| Crystal | Space group | experimental value | Theory | Result |
|---|---|---|---|---|
| As4Cs4HfTi | I222, no. 23 | - | hybrid DFT (HSE06) | computed Eg (direct) 1.03 eV; computed fundamental gap including spin–orbit effects 1.02 eV |
| La2MoO6 | I-42m | band gap = 3.65 eV (powder, absorption edge from reflection spectrum) | hybrid DFT (HSE06) | computed Eg (direct) 5.31 eV; crystal density 5.26 g/cm3; energy relative to the most stable decomposition products 63 meV/atom |
| CaCo2O12Si3Y2 | I4_1/acd, no. 142 | - | r2SCANh | computed Eg (direct) 3.53 eV; crystal density 4.63 g/cm3; energy relative to the most stable decomposition products -13 meV/atom |
| Be3O4Pb | P-62c, no. 190 | - | hybrid DFT (HSE06) | computed Eg (direct) 4.48 eV; computed fundamental gap including spin–orbit effects 3.86 eV; crystal density 6.00 g/cm3; energy relative to the most stable decomposition products 123 meV/atom |
| Fe8Se18Sn | P2_1, no. 4 | - | hybrid DFT (HSE06) | computed Eg (direct) 1.13 eV |
| Al2O6ScY | Pmn2_1, no. 31 | - | hybrid DFT (HSE06) | computed Eg (direct) 6.81 eV; computed fundamental gap including spin–orbit effects 6.70 eV |
| Al5GaS12Zn4 | P1, no. 1 | - | hybrid DFT (HSE06) | computed Eg (direct) 4.02 eV; computed fundamental gap including spin–orbit effects 3.98 eV; crystal density 2.94 g/cm3; energy relative to the most stable decomposition products 49 meV/atom |
| bayerite aluminum hydroxide | - | - | hybrid DFT (HSE06) | computed Eg (direct) 7.57 eV |